Calculated properties

Crystal	Space group	Case	Theory	Remark	Result	experimental value
WPt2Cu	P4/mmm	-1.5% biaxial strain in the (100) plane	DFT (r2SCAN)	-	lattice parameter c 7.328 Å; ρ 18.74 g/cc; average nearest-neighbor distance ⟨dNN⟩ 2.666 Å; smallest first-neighbour distance of copper 2.645 Å; longest Cu bond length in the first coordination shell 2.815 Å; lattice strain Δd/d0 of the (100) planes 1.278 %	-
GeTe₂	Fdd2	-	DFT (r2SCAN)	doubtful: two programs disagree under PBEsol	lattice parameter c 7.813 Å	-
NiPdZn₂As₂	P4̄m2	under uniaxial strain of -0.75% in the [100] direction	DFT (r2SCAN)	-	lattice parameter c 6.041 Å; ρ 7.683 g/cc; average nearest-neighbor distance ⟨dNN⟩ 2.447 Å; smallest first-neighbour distance of nickel 2.408 Å; longest Ni bond length in the first coordination shell 2.444 Å	-
CuAgB₂S₄	I4̄	+1.2% equibiaxial strain in (100)	hybrid DFT (HSE06)	-	lattice parameter c 8.902 Å; ρ 4.337 g/cc; average nearest-neighbor distance ⟨dNN⟩ 2.066 Å; smallest first-neighbour distance of sulfur 1.942 Å; longest S bond length in the first coordination shell 1.967 Å; lattice strain Δd/d0 of the (100) planes -1.192 %	-
BeSnGe₂P₄	I4̄	-	DFT (r2SCAN)	doubtful: two programs disagree under PBEsol	lattice parameter c 10.30 Å	-
Y₃Ru₂Au	P4/mmm	under uniaxial strain of -1.5% in the [100] direction	DFT (r2SCAN)	-	lattice parameter c 10.61 Å; ρ 8.960 g/cc; average nearest-neighbor distance ⟨dNN⟩ 2.948 Å; smallest first-neighbour distance of yttrium 2.903 Å; longest Y bond length in the first coordination shell 3.436 Å; mean transverse normal strain 0.471 %	-
KSbTe₂	P4mm	-	hybrid DFT (HSE06)	doubtful: two programs disagree under PBEsol	lattice parameter c 7.987 Å	-
Ni₇Al	I4/mmm	-1.5% equibiaxial strain in (100)	DFT (r2SCAN)	-	lattice parameter c 13.82 Å; ρ 8.563 g/cc; average nearest-neighbor distance ⟨dNN⟩ 2.427 Å; smallest first-neighbour distance of nickel 2.407 Å; longest Ni bond length in the first coordination shell 2.503 Å; lattice strain Δd/d0 of the (100) planes 1.724 %	-
Mg₂PH	R3̄m	-	DFT (r2SCAN)	doubtful	lattice parameter c 12.53 Å	-
GaAlO2	R-3m	-1.2% uniaxial strain along [1-100]	DFT (r2SCAN)	-	lattice parameter c 18.20 Å; ρ 5.232 g/cc; average nearest-neighbor distance ⟨dNN⟩ 1.920 Å; smallest first-neighbour distance of aluminum 1.877 Å; longest Al bond length in the first coordination shell 1.891 Å; mean transverse normal strain 0.187 %	-
β-MgAgSb	-	+1.5% equibiaxial strain in (100)	DFT (r2SCAN)	-	lattice parameter c 6.990 Å; ρ 6.219 g/cc; average nearest-neighbor distance ⟨dNN⟩ 2.913 Å; smallest first-neighbour distance of silver 2.925 Å; longest Ag bond length in the first coordination shell 3.115 Å; lattice strain Δd/d0 of the (100) planes -1.128 %	-
SrCaBr₂	R3̄m	under uniaxial strain of -1.5% in the [11̄00] direction	DFT (r2SCAN)	-	lattice parameter c 29.49 Å; ρ 2.979 g/cc; average nearest-neighbor distance ⟨dNN⟩ 3.078 Å; smallest first-neighbour distance of bromine 3.041 Å; longest Br bond length in the first coordination shell 3.189 Å; mean transverse normal strain 0.385 %	-
CsYHgF₆	P312	-	DFT (r2SCAN)	doubtful: two programs disagree under PBEsol	lattice parameter c 6.179 Å	-
LiO	P4₂/mnm	under uniaxial strain of +1.6% in the [100] direction	hybrid DFT (HSE06)	-	lattice parameter c 3.396 Å; ρ 1.964 g/cc; average nearest-neighbor distance ⟨dNN⟩ 1.694 Å; smallest first-neighbour distance of lithium 1.907 Å; longest Li bond length in the first coordination shell 1.922 Å; mean transverse normal strain -0.736 %	unstrained LiO (hexagonal, P63/mmc): density 2.363 g/cm³
AlN	-	-2.4% equibiaxial strain in (101̄0)	DFT (r2SCAN)	-	lattice parameter c 4.856 Å; ρ 3.389 g/cc; average nearest-neighbor distance ⟨dNN⟩ 1.865 Å; smallest first-neighbour distance of nitrogen 1.865 Å; longest N bond length in the first coordination shell 1.876 Å; lattice strain Δd/d0 of the (101̄0) planes 1.514 %	unstrained AlN (wurtzite, P63mc): a = 3.11, c = 4.97 Å, density 3.26 g/cm³ (300 K)
B₃As₂Sb	P3m1	-2.25% equibiaxial strain in (101̄0)	DFT (r2SCAN)	-	lattice parameter c 8.393 Å; ρ 5.750 g/cc; average nearest-neighbor distance ⟨dNN⟩ 2.062 Å; smallest first-neighbour distance of arsenic 2.018 Å; longest As bond length in the first coordination shell 2.128 Å; lattice strain Δd/d0 of the (101̄0) planes 0.768 %	-
GeSnS₃Te	P3m1	-0.5% equibiaxial strain in (0001)	r²SCAN+D3(BJ)	doubtful: two programs disagree under rVV10	lattice parameter c 12.24 Å; lattice strain Δd/d0 of the (0001) planes 0.375 %	-
H₃OCl	R3m	-	HSE06+D3	doubtful: two programs disagree under rVV10	lattice parameter c 8.656 Å	-
TiPdGe	P-62m	-0.5% uniaxial strain along [11-20]	DFT (r2SCAN)	-	lattice parameter c 3.727 Å; ρ 8.091 g/cc; average nearest-neighbor distance ⟨dNN⟩ 2.558 Å; smallest first-neighbour distance of germanium 2.471 Å; longest Ge bond length in the first coordination shell 2.725 Å; mean transverse normal strain 0.182 %	unstrained TiPdGe (P-62m): a = 6.603, c = 3.7 Å (293 K, diffraction)
Cd₃Hg₂Se₅	I4̄m2	under uniaxial strain of +2% in the [100] direction	DFT (r2SCAN)	-	lattice parameter c 30.20 Å; ρ 6.430 g/cc; average nearest-neighbor distance ⟨dNN⟩ 2.665 Å; smallest first-neighbour distance of mercury 2.678 Å; longest Hg bond length in the first coordination shell 2.684 Å; mean transverse normal strain -0.744 %	-
MgInAlTe₄	I4̄	under uniaxial strain of +2% in the [100] direction	DFT (r2SCAN)	-	lattice parameter c 12.27 Å; ρ 4.646 g/cc; average nearest-neighbor distance ⟨dNN⟩ 2.690 Å; smallest first-neighbour distance of tellurium 2.637 Å; longest Te bond length in the first coordination shell 2.824 Å; mean transverse normal strain -0.646 %	-
TiNiGa	P-62m	-0.5% biaxial strain in the (10-10) plane	DFT (r2SCAN)	-	lattice parameter c 3.102 Å; ρ 7.206 g/cc; average nearest-neighbor distance ⟨dNN⟩ 2.478 Å; smallest first-neighbour distance of gallium 2.400 Å; longest Ga bond length in the first coordination shell 2.479 Å; lattice strain Δd/d0 of the (101̄0) planes 0.413 %	unstrained TiNiGa (P-62m): a = 6.798, c = 3.167 Å (diffraction)
Ba2AuIn3	Cm	at 2 GPa	DFT (r2SCAN)	doubtful: two programs disagree under PBEsol	lattice parameter c 8.248 Å; longest Au bond length in the first coordination shell 3.787 Å	-
SrO2	Cmcm	+1% biaxial strain in the (001) plane	DFT (r2SCAN)	-	lattice parameter c 4.874 Å; ρ 3.747 g/cc; average nearest-neighbor distance ⟨dNN⟩ 1.843 Å; smallest first-neighbour distance of strontium 2.531 Å; longest Sr bond length in the first coordination shell 2.561 Å; lattice strain Δd/d0 of the (001) planes -0.390 %	unstrained SrO2 (tetragonal, I4/mmm): density 4.78 g/cm³ (298 K)
ZnMoO₄	I4₁/a	-	r²SCAN+rVV10	doubtful: two programs disagree under rVV10	lattice parameter c 11.42 Å	-
Sb₂O₅	Fdd2	+1% equibiaxial strain in (001)	DFT (r2SCAN)	doubtful: two programs disagree under PBEsol	lattice parameter c 4.825 Å; lattice strain Δd/d0 of the (001) planes -1.688 %	-
K₃InI₄	I4/mmm	under uniaxial strain of +1% in the [100] direction	DFT (r2SCAN)	-	lattice parameter c 14.14 Å; ρ 3.455 g/cc; average nearest-neighbor distance ⟨dNN⟩ 3.524 Å; smallest first-neighbour distance of indium 3.521 Å; longest In bond length in the first coordination shell 3.565 Å; mean transverse normal strain -0.101 %	-
HgGaSe2	R-3m	-	DFT (r2SCAN)	doubtful	lattice parameter c 20.28 Å	-
Mg₂CdO₃	P3̄m1	+1.6% equibiaxial strain in (101̄0)	DFT (r2SCAN)	-	lattice parameter c 7.834 Å; ρ 5.368 g/cc; average nearest-neighbor distance ⟨dNN⟩ 2.149 Å; smallest first-neighbour distance of cadmium 2.337 Å; longest Cd bond length in the first coordination shell 2.358 Å; lattice strain Δd/d0 of the (101̄0) planes -1.002 %	-
MgTlAs	P4/nmm	-	DFT (r2SCAN)	doubtful	lattice parameter c 7.297 Å	-
BiGaF₆	R3̄	-0.5% equibiaxial strain in (112̄0)	hybrid DFT (HSE06)	-	lattice parameter c 14.31 Å; ρ 5.002 g/cc; average nearest-neighbor distance ⟨dNN⟩ 1.941 Å; smallest first-neighbour distance of bismuth 2.264 Å; longest Bi bond length in the first coordination shell 2.266 Å; lattice strain Δd/d0 of the (112̄0) planes -0.144 %	-
Nb2C	P-3m1	+1.6% biaxial strain in the (10-10) plane	DFT (r2SCAN)	-	lattice parameter c 5.060 Å; ρ 7.613 g/cc; average nearest-neighbor distance ⟨dNN⟩ 2.186 Å; smallest first-neighbour distance of niobium 2.186 Å; longest Nb bond length in the first coordination shell 2.217 Å; lattice strain Δd/d0 of the (101̄0) planes -1.258 %	unstrained Nb2C (Mo2C type, P-3m1): a = 3.122, c = 4.964 Å, density 7.85 g/cm³ (x-ray)